DFT results

r2SCAN+rVV10 predicts that SrOs$_2$As$_2$ (space group I4/mmm) has a shear elastic modulus of 38 GPa and a Young's modulus of 100 GPa. r2SCAN+U predicts that NiF$_3$ (space group P2$_1$/c) has a maximum local magnetic moment of 1.67 Bohr magnetons, a magnetic polarization J of 0.26 T and an energetic preference for ferromagnetism over the lowest-lying alternative ordering of 9.5 meV per magnetic atom. r²SCAN predicts that Cs$_3$Sr$_2$Cl$_7$ (space group I4/mmm) has a crystallographic density D$_x$ of 2.99 g cm⁻³, an energy relative to competing phases of 13 meV per atom and an atomisation energy per atom of 3.77 eV per atom. GGA-PBE predicts that Te (space group Pm$\bar{3}$m) has a volume of 32.8 A^3/atom. In experiments on Te (P3121), the volume is 34.00 Å³/atom (diffraction). HSE predicts that KNiF$_4$ (space group P2$_1$/c) has a calculated band gap of 3.00 eV. r2SCAN+U gives MgFeSn$_2$O$_6$ (space group P1) a formation energy per atom of -2.06 eV per atom. r²SCAN predicts that AgSbSe$_2$F$_6$ (space group C2/c) has a formation energy per atom of -1.80 eV per atom. a fit to the RPA's screening (on r2SCAN's bands) gives ordered TlBr$_{0.5}$Cl$_{0.5}$ (space group R$\bar{3}$m) a reciprocal screening length of 1.13 Å⁻¹. HSE gives BaSO$_4$ (space group C2/c) a formation energy per atom of -2.31 eV per atom. In experiments on BaSO4 (Pnma), the formation enthalpy is -1473.2 kJ/mol (298 K). HSE predicts that K$_2$NaAs$_7$ (space group Cc) has a calculated band gap of 2.04 eV. GGA-PBE predicts that CuCo2S4 (space group Fd-3m) has a shear elastic modulus of 39 GPa and a Young's modulus of 104 GPa. r²SCAN predicts that YBi$_2$O$_4$I (space group P4/mmm) has a volume of 18.5 A^3/atom. In the lab, it shows a volume of 18.14 Å³/atom (diffraction). PBEsol+DMFT at 1200 K, paramagnetic predicts that cobalt blue (CoAl$_2$O$_4$) (double counting: following, kelvin: 1200) has a DMFT gap in the paramagnetic phase of 5.8 eV, a maximum single-axis long-lived local moment of the paramagnetic phase from DMFT of 2.9 Bohr magnetons and a largest single-axis instantaneous local moment from dynamical mean-field theory of 2.89 Bohr magnetons. When CoAl2O4 (Fd-3m) is measured, the band gap is 3.9 eV (powder, nanostructure, diffuse reflectance). r2SCAN+U predicts that Sr2CuFeO5 (space group P4/mmm) has a calculated minimum direct band gap of 0.82 eV. HSE predicts that TlClO$_3$ (space group R3m) has a calculated band gap of 5.47 eV. GGA-PBE gives Na$_3$CrO$_3$N (space group Pmn2$_1$) a net spin moment of 0.00 μB/atom.